First-principles data

1. Na3La5Cl18 (P-6): HSE06 theoretical least direct gap 5.76 eV, theoretical band gap with spin-orbit coupling 5.68 eV
2. C$_{5}$H$_{7}$N$_{3}$ (P2$_{1}$2$_{1}$2$_{1}$, no. 19): HSE06 theoretical least direct gap 4.38 eV, theoretical band gap with spin-orbit coupling 4.29 eV
3. Li5AlCl8 (Cmmm): r2SCAN theoretical least direct gap 6.12 eV
4. ordered Cd$_{0.75}$Zn$_{0.25}$Te (P$\bar{4}$3m, no. 215): HSE06 theoretical least direct gap 1.71 eV, theoretical band gap with spin-orbit coupling 1.41 eV, theoretical least direct gap with spin-orbit coupling 1.41 eV
5. ZnScGaO4 (Imma): HSE06 theoretical least direct gap 4.56 eV, theoretical band gap with spin-orbit coupling 4.49 eV
6. K$_{2}$Na(CO$_{3}$)(HCO$_{3}$)·2H$_{2}$O (Pnma, no. 62): r2SCAN+rVV10 theoretical least direct gap 5.01 eV
7. Rb2RuCl5 (P4/mmm): HSE06 theoretical least direct gap 1.82 eV
8. CsThTe$_{2}$Br (P2$_{1}$/m, no. 11): HSE06 theoretical least direct gap 2.38 eV, theoretical band gap with spin-orbit coupling 2.08 eV, theoretical least direct gap with spin-orbit coupling 2.10 eV
9. CuMoTeO6 (P21212): HSE06 theoretical least direct gap 3.62 eV, theoretical band gap with spin-orbit coupling 3.51 eV
10. Fr$_{2}$NiI$_{4}$ (P2$_{1}$/m, no. 11): r2SCAN+U+rVV10 theoretical least direct gap 1.88 eV, theoretical band gap with spin-orbit coupling 1.59 eV
11. Na3YSc2S6 (C2/m): HSE06 theoretical least direct gap 3.39 eV, theoretical band gap with spin-orbit coupling 2.87 eV
12. Cs3LiTi7O16 (P1): HSE06 theoretical least direct gap 4.60 eV, theoretical band gap with spin-orbit coupling 4.55 eV
13. C$_{14}$H$_{6}$N$_{2}$O$_{4}$ (P$\bar{1}$, no. 2): HSE06 theoretical least direct gap 2.49 eV, theoretical band gap with spin-orbit coupling 2.43 eV
14. PuSF (P4/nmm, no. 129): HSE06 theoretical least direct gap 0.36 eV
15. Ag$_{2}$BeGeO$_{4}$ (I$\bar{4}$, no. 82): HSE06 theoretical least direct gap 2.52 eV, theoretical band gap with spin-orbit coupling 2.16 eV
16. K$_{2}$Tl$_{3}$GaBr$_{6}$ (C2/m, no. 12): HSE06 theoretical least direct gap 3.12 eV, theoretical band gap with spin-orbit coupling 2.96 eV, theoretical least direct gap with spin-orbit coupling 2.97 eV
17. KAcSe$_{4}$ (P4/nbm, no. 125): r2SCAN+rVV10 theoretical least direct gap 1.68 eV, theoretical band gap with spin-orbit coupling 1.19 eV
18. luzonite-type In$_{0.25}$Ga$_{0.75}$N: GW (G0W0@r2SCAN) theoretical least direct gap 2.29 eV, quasiparticle weight at valence top 0.77, quasiparticle weight at conduction bottom 0.81, theoretical band gap with spin-orbit coupling 2.29 eV, theoretical least direct gap with spin-orbit coupling 2.29 eV; vs observed: In0.25Ga0.75N (alloy, P63mc): band gap 2.55 eV (film, 105 nm, 295 K, optical transmission)
19. Fe$_{9}$Ti$_{7}$O$_{24}$ (P1, no. 1): r2SCAN+U theoretical least direct gap 1.27 eV
20. VO$_{2}$ (Cc, no. 9): HSE06 theoretical least direct gap 2.11 eV
21. Cs2NaNpF6 (Fm-3m): HSE06 theoretical least direct gap 2.93 eV
22. La2AgInS5 (Cmc21): HSE06 theoretical least direct gap 2.25 eV, theoretical band gap with spin-orbit coupling 2.25 eV
23. CsRbAu$_{2}$Se$_{2}$ (Amm2, no. 38): HSE06 theoretical least direct gap 2.91 eV, theoretical band gap with spin-orbit coupling 2.47 eV, theoretical least direct gap with spin-orbit coupling 2.80 eV
24. C$_{22}$H$_{24}$N$_{4}$O$_{8}$ (P$\bar{1}$, no. 2): HSE06 theoretical least direct gap 2.45 eV, theoretical band gap with spin-orbit coupling 2.45 eV